Calculations on orthorhombic calcium zirconate (Pnma, #62) with HSE06 yield a calculated minimum direct energy gap of 5.66 eV and a calculated band gap including spin-orbit coupling of 5.65 eV.
Calculations on thortveitite-type scandium disilicate with HSE06 yield a calculated minimum direct energy gap of 6.62 eV.
With HSE06, we obtain for CdZn4S5 (R3m) a calculated minimum direct energy gap of 2.75 eV. In experiments on CdZn4S5 (alloy, F-43m), the band gap is 3.25 eV (film, 190 nm, optical absorption).
With r²SCANh, we obtain for TaLiO₂ (P6₃/mmc, #194) a calculated minimum direct energy gap of 2.69 eV, a crystal density of 9.69 g/cc and an E_compound − E_competing phases of -34 meV/atom.
Calculations on BeLiSb (P6₃mc, #186) with HSE06 yield a calculated minimum direct energy gap of 1.77 eV and a calculated band gap including spin-orbit coupling of 1.13 eV.
Calculations on Ga3AsTeSe2 (Cm) with HSE06 yield a calculated minimum direct energy gap of 1.48 eV.
With HSE06, we obtain for Mg₂Cu₃BiO₆ (R-3c, #167) a calculated minimum direct energy gap of 1.09 eV.
Calculations on BiAl₂P (I-42d, #122) with HSE06 yield a calculated minimum direct energy gap of 1.45 eV.